First-principles data

Within DFT-r2SCAN, Zr2Au3Zn3 (R3m) is found to have a mean interband ε2 from 800 to 2500 nm of 32.

Within r²SCAN+rVV10, ZrP2O6F2 (P-3m1) is found to have a density of 3.24 g/cm³.

Within r²SCAN+U shifted to the HSE06 gap, Ba2FeNbO6 (Fm-3m) is found to have a refractive index at long wavelengths of 2.23, an electronic permittivity of 4.96, a refractive index at 589 nm of 2.32, a Abbe number of 17, an onset of direct absorption at 1 per μm of 3.41 eV and a theoretical onset above band gap of 0.07 eV.

Within DFT-r2SCAN, Fe3RhAs8 (P2/m) is found to have a states at the Fermi level per eV per atom of its element (Fe 3d) of 0.31, a states at the Fermi level per eV per atom of its element (Rh 4d) of 0.50, a states at the Fermi level per eV per atom of its element (As 4s) of 0.013 and a states at the Fermi level per eV per atom of its element (As 4p) of 0.12.

inverse spinel nickel gallium oxide (P4$_{1}$22, No. 91) was studied in DFT-HSE06, where its theoretical least direct gap equals 3.70 eV. Experiment gives NiGa2O4 (alloy, Fd-3m) a band gap of 3.8 eV (film, spectroscopic ellipsometry).

CaCoRuP$_{2}$ (I$\bar{4}$m2, No. 119) was studied in DFT-r2SCAN, where its formation energy equals -0.90 eV/atom.

ordered Sn$_{0.2}$Ge$_{0.8}$Te$_{0.8}$Se$_{0.2}$ (R3m, No. 160) was studied in r²SCAN+rVV10, where its volume equals 27.2 Å³/atom.

ordered Ba$_{0.5}$Sr$_{0.5}$Ga$_{2}$O$_{4}$ (Imm2, No. 44) was studied in DFT-r2SCAN, where its gap slope with pressure equals 31.2 meV/GPa, its theoretical gap slope with log volume equals -2.68 eV, its theoretical least direct gap slope with log volume equals -2.68 eV and its hydrostatic bulk modulus equals 85.9 GPa.